Computed values

At the DFT (r2SCAN) level, TiWMn (I4mm) (+2% biaxial strain in the (110) plane) shows a unit cell dimension a of 3.003 Å, a c of 9.597 Å, a density of 11.01 g/cc, a mean distance to the closest neighbouring atom of 2.555 Å, a shortest Ti–neighbor distance in the first coordination shell of 2.597 Å and a longest Ti bond length in the first coordination shell of 3.248 Å. According to hybrid DFT (HSE06), ordered K1.5Na0.5AuAs (No. 6) has a unit cell dimension a of 6.092 Å, a cell parameter along the b axis of 6.145 Å, a c of 6.297 Å, a density of 4.983 g/cc, a mean distance to the closest neighbouring atom of 2.899 Å and an angle β between the conventional lattice vectors a and c of 104.8 °. At the r2SCAN+D3(BJ) level, Ti3Te2Se (No. 12) shows a unit cell dimension a of 14.83 Å, a cell parameter along the b axis of 4.941 Å, a c of 6.943 Å, a density of 6.237 g/cc, a mean distance to the closest neighbouring atom of 2.661 Å and an angle β between the conventional lattice vectors a and c of 90.32 °. In the lab, unstrained XeF2 (solid, I4/mmm) shows a = 4.32, c = 7.02 Å and a density of 4300 kg/m³, or 4.3 g/cm³ (298 K). At the HSE06+D3 level, XeF2 (I4/mmm) (+1.5% uniaxial strain along [001]) shows a unit cell dimension a of 4.379 Å, a c of 7.258 Å, a density of 4.040 g/cc, a mean distance to the closest neighbouring atom of 1.995 Å, a shortest F–neighbor distance in the first coordination shell of 1.995 Å and a longest F bond length in the first coordination shell of 1.995 Å. According to DFT (r2SCAN), ordered Sc2MnFeSi1.5Ge0.5 (No. 6) (biaxially strained by +1.5% in the (010) plane) has a unit cell dimension a of 6.778 Å, a cell parameter along the b axis of 3.768 Å, a c of 7.790 Å, a density of 4.660 g/cc, a mean distance to the closest neighbouring atom of 2.580 Å and a shortest Ge–neighbor distance in the first coordination shell of 2.532 Å. At the DFT (r2SCAN) level, TiNiAl6 (No. 5) (uniaxial strain ε = -2.4% along [100]) shows a unit cell dimension a of 8.616 Å, a cell parameter along the b axis of 11.70 Å, a c of 7.671 Å, a density of 3.822 g/cc, a mean distance to the closest neighbouring atom of 2.652 Å and a shortest Al–neighbor distance in the first coordination shell of 2.618 Å. According to hybrid DFT (HSE06), Sn3Ge3Se5Te (No. 99) (biaxially strained by -0.8% in the (001) plane) has a unit cell dimension a of 4.137 Å, a c of 17.96 Å, a density of 5.923 g/cc, a mean distance to the closest neighbouring atom of 2.731 Å, a shortest Te–neighbor distance in the first coordination shell of 2.827 Å and a longest Te bond length in the first coordination shell of 3.279 Å. According to DFT (r2SCAN), VNi2Si (P21/m) (at 10 GPa) has a unit cell dimension a of 4.837 Å, a cell parameter along the b axis of 3.698 Å, a c of 5.091 Å, a density of 7.436 g/cc, a mean distance to the closest neighbouring atom of 2.315 Å and a shortest Ni–neighbor distance in the first coordination shell of 2.233 Å. According to DFT (PBEsol), WFeNi6 (No. 123) (under 5 GPa) has a unit cell dimension a of 3.527 Å, a c of 7.005 Å, a density of 11.28 g/cc, a mean distance to the closest neighbouring atom of 2.474 Å, a shortest Ni–neighbor distance in the first coordination shell of 2.467 Å and a longest Ni bond length in the first coordination shell of 2.504 Å. At the DFT (r2SCAN) level, In2Ga2AlSb5 (C2221) (-0.5% biaxial strain in the (001) plane) shows a unit cell dimension a of 6.279 Å, a cell parameter along the b axis of 31.44 Å, a c of 6.336 Å, a density of 5.335 g/cc, a mean distance to the closest neighbouring atom of 2.699 Å and a shortest Al–neighbor distance in the first coordination shell of 2.664 Å. At the DFT (r2SCAN) level, Sc3SnO (No. 221) shows a unit cell dimension a of 4.434 Å, a density of 5.136 g/cc and a mean distance to the closest neighbouring atom of 2.400 Å. At the DFT (r2SCAN) level, In5N3As2 (No. 160) shows a unit cell dimension a of 3.809 Å, a c of 48.07 Å, a density of 6.316 g/cc and a mean distance to the closest neighbouring atom of 2.286 Å. In experiments on TaS2 (trigonal), the density is 7.16 g/cm³ (powder, x-ray diffraction). According to r2SCAN+D3(BJ), TaS2 (No. 187) has a unit cell dimension a of 3.322 Å, a c of 24.33 Å, a density of 7.000 g/cc, a mean distance to the closest neighbouring atom of 2.466 Å and a minimum Ta–neighbor distance d_min of 2.465 Å. According to DFT (PBEsol), YMnC2 (No. 63) (spin-parallel state) has a unit cell dimension a of 4.235 Å, a cell parameter along the b axis of 9.213 Å, a c of 4.802 Å, a density of 5.950 g/cc and a mean distance to the closest neighbouring atom of 1.842 Å. According to r2SCAN+rVV10, HfTaSe4 (No. 164) has a unit cell dimension a of 3.625 Å, a c of 24.91 Å, a density of 7.911 g/cc and a mean distance to the closest neighbouring atom of 2.630 Å. According to DFT (PBEsol), ReAu3Cu (C2/c) (-2% biaxial strain in the (100) plane) has a unit cell dimension a of 4.811 Å, a cell parameter along the b axis of 13.77 Å, a c of 4.672 Å, a density of 18.31 g/cc, a mean distance to the closest neighbouring atom of 2.688 Å and a shortest Cu–neighbor distance in the first coordination shell of 2.667 Å. According to DFT (r2SCAN), ordered W0.6Mo0.4N (No. 8) (biaxially strained by +1% in the (001) plane) has a unit cell dimension a of 12.63 Å, a cell parameter along the b axis of 2.894 Å, a c of 5.686 Å, a density of 13.08 g/cc, a mean distance to the closest neighbouring atom of 2.166 Å and a shortest N–neighbor distance in the first coordination shell of 2.135 Å. According to r2SCAN+rVV10, MnN2Se2 (No. 164) (biaxially strained by +1.5% in the (0001) plane) has a unit cell dimension a of 3.584 Å, a c of 9.845 Å, a density of 3.651 g/cc, a mean distance to the closest neighbouring atom of 1.936 Å, a shortest N–neighbor distance in the first coordination shell of 1.108 Å and a longest N bond length in the first coordination shell of 1.108 Å. At the DFT (PBEsol) level, Mn3Pt4Ni (No. 65) (uniaxial strain ε = +1.2% along [100]) shows a unit cell dimension a of 7.449 Å, a cell parameter along the b axis of 7.666 Å, a c of 3.823 Å, a density of 15.27 g/cc, a mean distance to the closest neighbouring atom of 2.663 Å and a shortest Mn–neighbor distance in the first coordination shell of 2.658 Å. At the DFT (r2SCAN) level, Mg3La3Pt2Pd (P-62m) (+1% biaxial strain in the (0001) plane) shows a unit cell dimension a of 7.780 Å, a c of 4.093 Å, a density of 7.633 g/cc, a mean distance to the closest neighbouring atom of 2.930 Å, a shortest Mg–neighbor distance in the first coordination shell of 2.740 Å and a longest Mg bond length in the first coordination shell of 3.499 Å. Measurements on C6H4BrNO (P21) find a = 6.436, b = 3.837, c = 12.878 Å (single crystal, 100 K, single-crystal diffraction, on the paper's own axes). At the r2SCAN+D3(BJ) level, C6H4BrNO (P21) (at 3 GPa) (remark: doubtful: this method may have relaxed the cell to another structure than the given one) shows a unit cell dimension a of 6.657 Å. According to DFT (r2SCAN), Pt2Ag3 (No. 166) has a unit cell dimension a of 2.814 Å, a c of 35.50 Å, a density of 14.61 g/cc and a mean distance to the closest neighbouring atom of 2.814 Å. According to r2SCAN+D3(BJ), C12H12N2Te2 (No. 2) (uniaxial strain ε = -1.5% along [001]) has a unit cell dimension a of 6.695 Å, a cell parameter along the b axis of 7.487 Å, a c of 7.575 Å, a density of 2.321 g/cc, a mean distance to the closest neighbouring atom of 1.218 Å and a shortest N–neighbor distance in the first coordination shell of 1.334 Å. According to DFT (r2SCAN), SrCoPdO6 (No. 162) (uniaxial strain ε = -1% along [0001]) has a unit cell dimension a of 5.010 Å, a c of 10.76 Å, a density of 4.956 g/cc, a mean distance to the closest neighbouring atom of 1.960 Å, a shortest Co–neighbor distance in the first coordination shell of 1.846 Å and a longest Co bond length in the first coordination shell of 1.846 Å.